First-principles data

compound; space group; method; volume per atom [Å^3/atom]; observed
TaSi4; C222, No. 21; r2SCAN; 14.9; -
NiReSiP; P6_3mc, No. 186; r2SCAN; 13.3; -
Hf7Sr16TeO32; P1, No. 1; PBE0; 15.4; -
GdNaCs2H2F4; P-3m1, No. 164; r2SCAN; 19.1; -
PdCs8I6; I4/mmm, No. 139; r2SCAN+rVV10; 48.9; -
Nd3SiN3; P2_1/m, No. 11; r2SCAN; 16.9; -
Zn2Ti3N2; P-3m1, No. 164; r2SCAN; 12.2; -
GaAcYN3; C2/c, No. 15; r2SCAN+rVV10; 15.2; -
Cs2Th2Se5; Cmc21; r2SCAN+rVV10; 36.9; -
CO2; P4_2/mnm, No. 136; r2SCAN+rVV10; 13.5; CO2 (Pa-3): volume 14.82 Å³/atom (150 K, diffraction)
Cu5AgGe5BO18; P1, No. 1; r2SCAN+U; 16.4; -
Hf4CuAu3; Pmm2; r2SCAN; 18.7; -
AuLi2; Fm-3m, No. 225; r2SCAN; 19.0; -
La2SrO4; Fd-3m, No. 227; r2SCAN; 19.6; -
La2Th3O; C2/m; r2SCAN; 28.8; -
ThNa2Br4Cl2; P4_2/mnm, No. 136; r2SCAN+rVV10; 31.7; -
B2 CoSi; -; r2SCAN; 10.6; -
ScZrOs2; Fm-3m; r2SCAN; 16.9; -
ZnScAsS; R3m, No. 160; HSE06+D3; 20.0; -
ZnRuNi6; I4_1/amd, No. 141; r2SCAN; 11.1; -
wurtzite InSb; -; r2SCAN+rVV10; 34.6; InSb (F-43m): volume 33.85 Å³/atom (diffraction)
NbKN2; Pna2_1, No. 33; r2SCAN; 18.5; -
TaAgO3; R-3c, No. 167; HSE06; 12.2; TaAgO3 (R3c): volume 12.10 Å³/atom (diffraction)
CoFeGe2; P2_1, No. 4; r2SCAN; 12.5; -
Ni2GeO4; Fd-3m; r2SCAN+U+rVV10; 9.9; -
Al2Be3Mg15; P-6m2, No. 187; r2SCAN; 19.8; -
Cu3As; P6_3cm, No. 185; r2SCAN+rVV10; 13.2; Cu3As (P-3c1): volume 13.48 Å³/atom (diffraction)
Pa2ThC2O3; R3m, No. 160; r2SCAN; 14.9; -
Pb4CdTe5; I4/m; r2SCAN+rVV10; 32.8; -
Mo3YO11; P2_1, No. 4; r2SCAN+U; 14.4; -
DyTlS2; R-3m, No. 166; r2SCAN+rVV10; 25.6; -
HfCdY2Rb4O8; Cmce, No. 64; r2SCAN+rVV10; 16.1; -